First-principles data

A15 V3Ge (Pm-3n) by DFT-r2SCAN -> atomic volume 13.3 A^3/atom [experimental value: volume 13.55 Å³/atom (diffraction)]
rhombohedral GeTe by r2SCANh -> atomic volume 28.1 A^3/atom [experimental value: GeTe (Fm-3m): volume 27.27 Å³/atom (diffraction)]
TiCoBi (F-43m) by DFT-r2SCAN -> bulk modulus B 136 GPa
KAlH4 (P4/mmm) by DFT-r2SCAN -> bulk modulus B 36 GPa
Co2TaGa (Fm-3m) by DFT-r2SCAN -> atomic volume 12.9 A^3/atom [experimental value: volume 12.99 Å³/atom (diffraction)]
Nb2Co (I4/mcm) by PBEsol+DMFT at 600 K with a fixed double counting, paramagnetic -> PM-state E_gap (DMFT) 0.0 eV, correlation-induced mass enhancement calculated with DMFT 1.14, electronic specific heat coefficient γ per formula unit from dynamical mean-field theory 7.0 mJ/(mol K²), largest instantaneous local magnetic moment along one axis from DMFT 1.74 μ_B, largest dynamically screened local magnetic moment along a single axis in the paramagnetic phase (DMFT) 0.09 μ_B
Ti3AlB4 (Pmmm) by DFT-r2SCAN -> magnetic moment per atom 0.00 μ_B/atom
Cs3PSe4 (Pnma) by diffusion Monte Carlo on cohesion (with LDA's fixed nodes) -> cohesive energy E_coh from diffusion quantum Monte Carlo 3.08 eV per atom
TeBr (C2/m) by DFT-HSE06 -> theoretical direct gap Eg^dir 1.47 eV
Ti7Ni3 (P63mc) by r2SCAN+DMFT at 600 K with a fixed double counting, paramagnetic -> PM-state E_gap (DMFT) 0.0 eV, correlation-induced mass enhancement calculated with DMFT 1.16, electronic specific heat coefficient γ per formula unit from dynamical mean-field theory 31.5 mJ/(mol K²), instantaneous local moment (DFT+DMFT) 1.623 μ_B, long-lived local magnetic moment (DMFT) 0.16 μ_B
AgAsSe (Pnma) by DFT-HSE06 -> theoretical bandgap energy 0.00 eV
NdMn2Ge2 (I4/mmm) by DFT-r2SCAN (remark: 4f levels left out) -> theoretical bandgap energy 0.00 eV